Computed values

[r²SCAN+rVV10] Ba2Rh2Sn in C2/c: compression modulus = 61 GPa
[r2SCAN] CrTaO4 (chromium tantalate) in I4_1md: compression modulus = 235 GPa [measured: CrTaO4 (alloy, P42/mnm): bulk modulus 181 GPa]
[r²SCAN+rVV10] Ag2SnTe2Se in Cmc21: compression modulus = 45 GPa
[PBEsol] InSnBi in Pnma: compression modulus = 47 GPa
[r2SCAN] Fe3Ni5 in Cmmm: compression modulus = 202 GPa
[r²SCAN+D4] As4Se3 (tetraarsenic triselenide) in Pnma: compression modulus = 10 GPa
[r²SCAN+D4] CuHg2BS4 in I-4: compression modulus = 84 GPa
[r2SCAN] NbFe3Ni12 in Im-3m: compression modulus = 215 GPa